Calculated properties

Co (Fm-3m) by r²SCAN -> elastic-constant Debye temperature T_D 529.0 K; vs experimental value: Debye temperature 410 K (cubic)
ordered Si₀.₅Ge₀.₅ (P3m1) by r²SCAN -> elastic-constant Debye temperature T_D 474.9 K
Al2 As1 In1 P2 (Imm2) by PET-OMAD-S (machine-learned potential) -> elastic-constant Debye temperature T_D 360.2 K
As1 Ga4 P2 Sb1 (Cm) by GFN1-xTB (tight binding) -> elastic-constant Debye temperature T_D 298.8 K
Cd1 Mg2 O6 Zn3 (Cm) by GGA-PBEsol -> elastic-constant Debye temperature T_D 386.9 K
orthorhombic CaBr₂ by GGA-PBEsol -> elastic-constant Debye temperature T_D 181.2 K
Cd2 Mg2 Se1 Te3 (R3m) by GGA-PBE -> elastic-constant Debye temperature T_D 176.1 K
Ge1 O4 Zr1 (P4/nbm) by PBE+U+D3(BJ)-ATM -> elastic-constant Debye temperature T_D 536.8 K
Mo2 Nb1 Ti1 (Fm3̄m) by GGA-PBEsol -> elastic-constant Debye temperature T_D 321.8 K
L12 NbRh₃ by GGA-PBEsol -> elastic-constant Debye temperature T_D 512.8 K
In1 Li1 Se2 (P4̄m2) by GGA-PBEsol -> elastic-constant Debye temperature T_D 195.5 K; vs experimental value: In1 Li1 Se2 (Pna21): Debye temperature 265 K (calorimetric, adiabatic microcalorimetry from 2 K)
CdZnP4 (F222) by GGA-PBE -> elastic-constant Debye temperature T_D 332.6 K, hole effective mass m_h* harmonically averaged over directions 0.860 m₀
In1 Se1 (Pnnm) by GGA-PBEsol -> elastic-constant Debye temperature T_D 197.7 K; vs experimental value: In1 Se1 (hexagonal): Debye temperature 190 K
Ga3AlP4 (P-4m2) by r²SCAN -> elastic-constant Debye temperature T_D 472.6 K
Cd3 Se2 Te2 Zn1 (P3m1) by r²SCAN -> elastic-constant Debye temperature T_D 175.3 K
tetragonal TiH₂ by GGA-PBEsol -> elastic-constant Debye temperature T_D 449.8 K
ordered Ga₀.₂Al₀.₈Sb (Cm) by MACE-MPA-0 (machine-learned potential) -> elastic-constant Debye temperature T_D 258.1 K
Ge1 N2 Zn1 (R3̄m) by GGA-PBEsol -> elastic-constant Debye temperature T_D 590.0 K
Lu1 O4 Ta1 (I4̄m2) by GGA-PBEsol -> elastic-constant Debye temperature T_D 324.7 K
ordered Ge₀.₁₂₅Si₀.₈₇₅ (Pm) by PET-OMAD-S (machine-learned potential) -> elastic-constant Debye temperature T_D 506.7 K
F4 Na1 P1 (R3̄m) by DFT-LDA -> elastic-constant Debye temperature T_D 322.1 K
Heusler VMn2Al (Fm-3m) by r²SCAN (remark: doubtful) -> elastic-constant Debye temperature T_D 522.2 K
Al2 As1 Ga2 Sb3 (Fmm2) by PET-OMat-S (machine-learned potential) -> elastic-constant Debye temperature T_D 279.0 K
O6 Pb2 Sn1 Ti1 (P4mm) by GGA-PBEsol (remark: doubtful) -> elastic-constant Debye temperature T_D 355.2 K